We ran DFT (r2SCAN) on Ag2HgGeSe4 (I-42m, no. 121) and found that its enthalpy of formation is -0.11 eV atom⁻¹.
When MgZn4SeTe4 (Imm2, no. 44) (+2.4% strain along [001], no Poisson relaxation) is calculated with DFT (PBEsol), the E(ε) − E(0) is 3.330 meV/atom and the applied uniaxial stress (σ > 0 for tension) is 1.587 GPa.
We ran DFT (PBEsol) on B2NP (P-4m2) and found that its S-wave velocity of the polycrystalline material is 8.078 km s⁻¹ and its Debye characteristic temperature from elastic data is 1294 K.
We ran PET-OMat-S (machine-learned potential) on ScTi3 (Cmcm, no. 63) and found that its cell volume per atom is 18.8 Å³/atom.
We ran hybrid DFT (HSE06) on Sr2MgBN3 (P4/mmm) and found that its enthalpy of formation is -0.79 eV atom⁻¹.
We ran WC on AlInN2 (P-4m2, no. 115) (uniaxial [100] strain of +3%) and found that its computed minimum direct band gap is 0.980 eV. Measurements on Al0.5In0.5N (alloy, wurtzite, P63mc) find an optical gap of 2.56 eV (film, sputtered on sapphire, degenerate n-type 10^20-10^21 cm-3, Burstein-Moss shifted).
We ran DFT (r2SCAN) on PdP2 (C2/c) (remark: without LO-TO splitting) and found that its ω_max(Γ) is 462 cm-1.
When fluorite-type PtIn2 is calculated with DFT-LDA, the cell volume per atom is 20.7 Å³/atom. Experiment gives it a volume of 21.37 Å³/atom (diffraction).
We ran r²SCAN+D3(BJ)-ATM on Zn4TaNbN6 (Cm, no. 8) and found that its cell volume per atom is 12.5 Å³/atom.
We ran EAM (force field) on PdAl (P2_13, no. 198) and found that its cell volume per atom is 16.1 Å³/atom.
We ran PET-OMat-S (machine-learned potential) on Ga4AlAs2Sb3 (Imm2) and found that its cell volume per atom is 27.4 Å³/atom.
We ran PET-OMat-S (machine-learned potential) on HfTiSi (P4/nmm, no. 129) (remark: without LO-TO splitting) and found that its ω_max(Γ) is 339 cm-1.